Calculated properties

* KLiMgTe2 in P3m1: DFT (PBEsol) E_f -1.00 eV atom⁻¹
* tetragonal ordered Al0.5In0.5N in P-4m2, under uniaxial strain of +1% in the [100] direction: r2SCAN+D3(BJ) min. optical phonon freq. at Γ (imag. as negative) 211.4 cm⁻¹, one-third of the trace of the high-frequency dielectric tensor 5.644, orientationally averaged refractive index in the long-wavelength limit 2.376
* rhombohedral CdLuAsS in R3m: r2SCAN meta-GGA electron effective mass m* 0.22 mₑ
* tetragonal NbRh2Hg in I4/mmm: HSE12 calculated VBM–CBM gap 0.00 eV
* cubic Ba2ZrTiO6 in Fm-3m: DFT-LDA one-third of the trace of the high-frequency dielectric tensor 5.723, orientationally averaged refractive index in the long-wavelength limit 2.392, birefringence (ne − no) 0.000
* trigonal MgCd4ZnSe6 in P3m1: DFT (PBEsol) E_f -0.68 eV atom⁻¹
* H3SBr in R3m, +3% uniaxial strain along [1-100], other dimensions held: optB88-vdW min. optical phonon freq. at Γ (imag. as negative) 103.5 cm⁻¹
* hexagonal NbMoPt6 in P-6m2: WC D(E) averaged from about 0.4 eV below to about 0.4 eV above EF 0.685 states/eV per atom
* Rb6Au4BrCl in I4/mmm: r2SCAN meta-GGA static dielectric constant 8.1
* YNbO4 in I41/amd, +1.5% shear strain between [100] and [001]: HSE06+BSE lowest direct exciton binding energy 0.831 eV, lowest bright exciton energy 5.031 eV, refractive index at 589 nm including excitonic effects 2.054
* orthorhombic Ru2PtAl3 in Cmmm, pressure: 1.5 GPa: r2SCAN meta-GGA min. optical phonon freq. at Γ (imag. as negative) 113.7 cm⁻¹
* trigonal BGa3Al4N8 in P3m1: DFT (PBEsol) compression modulus 205 GPa
* orthorhombic HfTaNbC2 in Imm2, -2% isotropic strain within the (001) plane: DFT-LDA D(E) averaged from about 0.2 eV below to about 0.2 eV above EF 0.284 states/eV per atom
* cubic Sr4Cd in Pm-3m: HSE06 hybrid DFT (remark: without LO-TO splitting) top zone-centre optical mode 140 cm⁻¹
* hexagonal Ti3Co2Ir3 in P-62m, -3.6% strain along the [0001] axis, no transverse cell relaxation: DFT (PBEsol) D(E) averaged from about 0.2 eV below to about 0.2 eV above EF 0.954 states/eV per atom, ΔE vs. the undeformed cell 19.86 meV per atom, applied uniaxial stress (σ > 0 for tension) -13.70 GPa
* cubic ordered Mg0.25Hg0.75Se in P-43m: DFT-LDA arithmetic mean of the Voigt and Reuss shear moduli 14.38 GPa, Hill-averaged Young's modulus 39.70 GPa, elastic modulus C11 65.92 GPa, elastic modulus C12 50.31 GPa, elastic modulus C44 21.62 GPa, Poisson's ratio (Voigt–Reuss–Hill average) 0.381
* La2NiZnC in P4/mmm: DFT (PBEsol) compression modulus 88 GPa
* orthorhombic Rb2InBi in Cmcm: DFT (PBEsol) Debye temperature (elastic) 96.47 K
* rhombohedral ZnCN2 in R-3m, (11-20) in-plane biaxial strain of -2.4%, no out-of-plane cell relaxation: PBEsol+U ΔE vs. the undeformed cell 16.20 meV per atom, mean in-plane stress σ∥ (positive = tensile) -10.55 GPa
* monoclinic Ag2InGaSe2Te2 in C2: r2SCAN meta-GGA calculated VBM–CBM gap 0.64 eV
* YCu2Pb in Fm-3m: r2SCAN meta-GGA D(E) averaged from about 0.2 eV below to about 0.2 eV above EF 0.315 states/eV per atom, mean carrier speed at the Fermi energy 9.081 10⁵ m/s
* tetragonal TaMoN in P4/nmm: DFT-LDA V/N 11.9 A^3/atom [observed: volume = 12.34 Å³/atom (diffraction)]
* orthorhombic V5Ir in Cmmm: SG4 V/N 13.1 A^3/atom
* Ti2AlSiGe in Imm2, on the lattice of Hf2AlSiGe: r2SCAN meta-GGA min. optical phonon freq. at Γ (imag. as negative) 84.54 cm⁻¹